First-principles data

At the PBE level, zinc-blende GaSb (-2% biaxial strain in the (001) plane) (remark: without LO-TO splitting) shows a highest Γ-point phonon frequency of 220 cm-1. Experiment gives GaSb (F-43m) a highest zone-centre phonon of 226 cm⁻¹ (by Raman scattering, on a bulk sample).
At the r2SCAN level, HfZrCAs (P4/mmm) (remark: without LO-TO splitting) shows a highest Γ-point phonon frequency of 376 cm-1.